orthorhombic La2LuAl3O9 in No. 65, at 7.5 GPa by PET-MAD-S 1.6 (machine-learned potential) → volume 10.1 A^3/atom
Cs2TiF6 in P-3m1, +1.2% uniaxial strain along [1-100] by LDA → volume 16.8 A^3/atom; vs observed: unstrained Cs2TiF6 (P-3m1): volume 18.59 Å³/atom (295 K, diffraction)
orthorhombic Cu5In in No. 25 by PBEsol → volume 13.2 A^3/atom
half-Heusler YNiBi in No. 216 by PBE → volume 23.0 A^3/atom
rock-salt MgS in No. 225 by PBE → volume 17.8 A^3/atom; vs observed: volume 17.61 Å³/atom (diffraction)
hexagonal NbCrAlC in No. 187, +1.6% (11-20) biaxial strain by optB88-vdW → volume 13.4 A^3/atom
orthorhombic W2MoS6O3 in No. 65, at 3 GPa by PBE → volume 22.5 A^3/atom
tetragonal Pb2OS in No. 115 by LDA → volume 21.6 A^3/atom